Calculated properties

formula & symmetry & system & functional & calculated minimum vertical band gap [eV] & measured \\
\hline
rutile-type zirconium oxide(0 0 1) surface & P4$_2$/mnm & 8.2 Å thick film & DFT (PBEsol) & 3.027 & bulk ZrO2 (monoclinic, P21/c): smallest direct gap = 5.3 eV (electron energy loss spectroscopy) \\
TiGeO$_4$(0 0 1) surface & I4$_1$/a & 10.2 Å thick film & LDA+U & 3.046 & - \\
HfSSe & P2/m & 2D sheet, 1-layer-thick film & PBE0@PBE & 2.192 & - \\
lead(II) selenide & - & (110)-oriented film, ~13 Å thick, outermost Pb replaced by Cd & r²SCAN+rVV10 & 0.769 & - \\
SnCSi$_6$(11-20) surface & R3m & 3.7 Å thick film & PBEsol+SOC & 0.538 & - \\
Al$_2$B$_3$P$_5$(0 1 0) surface & Cm & 6.8 Å thick film & DFT (PBEsol) & 0.781 & - \\
GaAl4Sb5 & R3m & - & r2SCAN meta-GGA & 0.989 & Al0.8Ga0.2Sb (alloy, F-43m): band gap = 1.49 eV (300 K, cast ingot, p-type 8.6e17 to 2.8e18 cm-3, optical) \\
monoclinic GaAlO3 & C2/m & (100) surface, 17.3 Å film & HSE06@PBE & 5.200 & GaAlO3 (alloy, R-3c): band gap = 6.45 eV (film, XPS energy-loss onset) \\
cristobalite silicon dioxide(1 0 0) surface & P4$_1$2$_1$2 & 7.6 Å thick film & HSE06 hybrid DFT & 7.441 & bulk SiO2 (P42/mnm): optical gap = 8.75 eV (single crystal, 290 K, optical absorption threshold) \\
AlGaAs$_2$ & Cm & - & DFT (PBE) & 1.009 & - \\
Cd2ZnS2Se & I-4m2 & (100) surface, 8.1 Å film & PBE+D3 & 1.571 & - \\
AlGa$_2$As$_3$ & P3m1 & - & DFT-LDA & 0.529 & - \\
silver tantalate & R-3c & - & r2SCAN meta-GGA & 2.217 & - \\
rubidium bromide & - & (001)-oriented film, ~10 Å thick, outermost Rb replaced by Ag & HSE06 hybrid DFT & 2.843 & - \\
ZrSiC$_2$(11-20) surface & R3m & 9.9 Å thick film & DFT (PBEsol) & 0.871 & - \\
Al$_2$GaP$_3$(11-20) surface & P3m1 & 7.8 Å thick film & HSE06@PBE & 2.312 & - \\
PbSn$_2$SeTe$_2$ & P3m1 & - & HSE06@PBE & 0.195 & - \\
MoSTe & Cm & 2D sheet, 2-layer & PBE0@PBE & 2.137 & - \\
H$_2$Cd$_2$O$_2$BrCl(11-20) surface & P3m1 & 9.2 Å thick film & HSE06 hybrid DFT & 3.994 & - \\
GeSiO$_4$(0 1 0) surface & Cmmm & 15.3 Å thick film & PBE0@PBE & 4.987 & - \\
bismuth(III) telluride & R-3m & 2D sheet, 3-layer & HSE06 hybrid DFT & 0.766 & bulk Bi2Te3 (R-3m): smallest direct gap = 0.18 eV \\
B1 potassium iodide(0 0 1) surface & - & 17.5 Å thick film & HSE06@PBE & 4.937 & bulk KI (Fm-3m): band gap = 6.3 eV (direct) \\
AlAuSe$_2$ & Pmn2$_1$ & - & HSE06@PBE & 1.010 & - \\
PbSiO$_4$(1 0 0) surface & Pmn2$_1$ & 6.0 Å thick film & HSE06@PBE & 1.769 & - \\